Simulation summary

| crystal | symmetry | case | method | result | expt. |
|---|---|---|---|---|---|
| Ni8Sn4AsTe7 | P63mc | (0001) surface | the study of adsorption in HSE06 (starting from r2SCAN's structures) | energy of adsorption of COOH from the Heyd–Scuseria–Ernzerhof (HSE06) functional -0.57 eV; energy of adsorption of HCOO from the Heyd–Scuseria–Ernzerhof (HSE06) functional -0.64 eV; HSE06-calculated ΔΔE_ads(COOH − HCOO) 0.08 eV | - |
| N-phase NaNbO3 | - | - | DFT-HSE06 | calculated smallest valence-to-conduction band separation at the same k-point 4.30 eV; calculated SOC-corrected band gap 4.27 eV | NaNbO3 (Pbcm): smallest direct gap 4.45 eV (295 K, spectroscopic ellipsometry), band gap 3.4 eV (approximate typical value) |
| hexagonal ZnSe | - | - | DFT-HSE06 | calculated smallest valence-to-conduction band separation at the same k-point 2.52 eV | band gap 2.8 eV (wurtzite, 300 K, direct) |
| Ag3TaTe2Se2 | Cmm2 | - | DFT-r2SCAN | ΔH_f -0.4 eV/atom | - |